Simulation summary

compound  space group  case  measured  method  result
Ba₂SnTiO₆  Amm2, orthorhombic  +0.5% uniaxial strain along [001]  -  DFT (r2SCAN)  calculated smallest direct gap 3.264 eV
InGa7P8  P3m1  +2% biaxial strain in the (0001) plane  -  GFN1-xTB (tight binding)  strain energy per atom 8.412 meV atom⁻¹; mean in-plane normal stress in the tension-positive convention 2.846 GPa
ordered Sn₀.₂₅Si₀.₇₅  P4̄m2, tetragonal  -1.5% biaxial strain in the (001) plane  -  GFN1-xTB (tight binding)  strain energy per atom 3.541 meV atom⁻¹; mean in-plane normal stress in the tension-positive convention -1.613 GPa
Hf2SnSiO8  Cmm2  -0.75% biaxial strain in the (010) plane  -  DFT-PBE  CBM effective mass 0.45 m0
CuI  P3m1, trigonal  +2% biaxial strain in the (0001) plane  unstrained CuI (γ, F-43m): hole mass = 1.4 m_e  PBE+D3  directionally averaged hole effective mass (harmonic mean) 0.715 m0
SnMgS2  P4/mmm  -  -  DFT (LDA)  lowest zone-centre optic mode frequency (negative when imaginary) 92.09 cm-1
RbFe₂Bi₂  I4/mmm, tetragonal  spins alternating (110) planes  -  PW91  electronic DOS in a window of about ±0.4 eV centered on the Fermi energy 0.842 states/eV per atom; maximum spin magnetic moment on a single atom 2.439 μ_B
CdMnS₂  Cm, monoclinic  -  -  DFT (r2SCAN)  mass density 4.088 g/cc; mean distance to the closest neighbouring atom 2.444 angstrom; a-axis lattice constant 6.980 angstrom; lattice parameter b 4.067 angstrom; c lattice constant 7.017 angstrom; interaxial angle β in the conventional cell 109.3 °
Y₂TaNbO₈  C222, orthorhombic  +1.2% uniaxial strain along [001]  -  DFT-PBE  a-axis lattice constant 5.647 angstrom; lattice parameter b 11.08 angstrom; c lattice constant 5.753 angstrom; mass density 5.349 g/cc; mean distance to the closest neighbouring atom 2.026 angstrom; shortest center-to-vertex distance in the Y coordination polyhedron 2.165 angstrom
SnSe₂  Ibam, orthorhombic  -  SnSe2 (P-3m1): volume = 25.64 Å³/atom (diffraction)  r2SCAN+rVV10  average volume per atom 32.6 Å³ per atom
MgFeCo₄O₈  I4̄m2, tetragonal  -  -  DFT (r2SCAN)  maximum spin magnetic moment on a single atom 3.630 μ_B
CoNiCu  C2, monoclinic  -1.5% biaxial strain in the (010) plane  -  AM05  electronic DOS in a window of about ±0.2 eV centered on the Fermi energy 1.186 states/eV per atom; spin polarization near the Fermi level -72.45 %; maximum spin magnetic moment on a single atom 1.554 μ_B; strain energy per atom 6.546 meV atom⁻¹; mean in-plane normal stress in the tension-positive convention -6.470 GPa